Simulation summary

## Na₃W₅ (No. 155)
DFT (PBE) results
remark: doubtful: the cell and its end members may not have kept one structure
energy of mixing from Na and W in the Pm-3n structure: 1340 meV/atom

## β-BaZn₂As₂(101) surface (No. 139), film 11.7 angstroms in thickness
DFT (PBE) results
electron affinity: 3.71 eV

## BaCa₂NBi (No. 123)
PBE+D4 results
highest zone-centre vibration of the computed cell: 283.4 cm⁻¹

## ThNi₂Ge₂ (No. 139), Ga_Ge, ε_biaxial = +0.75%, strain plane (001) in the ordered-cell basis, doping level 1/10
PET-OMat-S (machine-learned potential) results
substitution energy: 0.37 eV

## Pt₃ZnO₆ (No. 65), Hᵢ×, 30-atom supercell, elemental reference states
r2SCAN meta-GGA results
formation energy: 0.54 eV

## chalcopyrite AGS(110) surface (No. 122), film 4.1 angstroms in thickness
rSCAN results
electron affinity: 3.87 eV

## Ge₂Bi₃SbTe₈ (No. 6)
rev-vdW-DF2 results
hole mass (harmonic mean over directions): 0.080 m_e

## Sn4Ge3 (C2/m), (001) surface, 12.1 Å film
LDA (VWN) results
density of states within about 0.2 eV of the Fermi level: 0.430 states/eV per atom

## WMoC (No. 14)
PET-MAD-S 1.6 (machine-learned potential) results
shear modulus (Hill average): 115.0 GPa
Young's modulus (Hill average): 305.4 GPa
Poisson's ratio (Hill average): 0.328
longitudinal speed of sound in a polycrystal: 5.884 km/s
transverse speed of sound in a polycrystal: 2.977 km/s
elastic Debye temperature: 428.7 K

## ordered Ge₁.₅Si₁.₅N₄ (No. 9), Sb_Ge (site 1 of 3), 1 in every 6 substituted
r2SCAN meta-GGA results
remark: doubtful: it includes the strain energy of another functional's geometry
substitution energy: 3.64 eV

## Cu₁₅Al₄ (No. 123), Zn_Al (site 2 of 2), 25% Zn substitution
optB88-vdW results
density of states within about 0.4 eV of the Fermi level: 0.303 states/eV per atom

## Cd4HgTe5 (Imm2)
DFT (PBEsol) results
elastic Debye temperature: 154.9 K

## MgZn₂S₃(112̄0) surface (No. 156), film 7.7 angstroms in thickness
PW91 results
ionization potential: 6.18 eV

## corundum (aluminium oxide), Sn_Al, 1 in every 16 substituted
DFT (PBEsol) results
remark: doubtful: it includes the strain energy of another functional's geometry
substitution energy: 6.72 eV

## SnSe₂ (tin(IV) selenide) (No. 227)
DFT (PBE) results
volume: 28.2 Å³/atom
experiment: SnSe2 (P-3m1): volume 25.74 Å³/atom (diffraction)

## IrPtSi₂(010) surface (No. 11), film 7.1 angstroms in thickness
optB88-vdW results
work function: 5.11 eV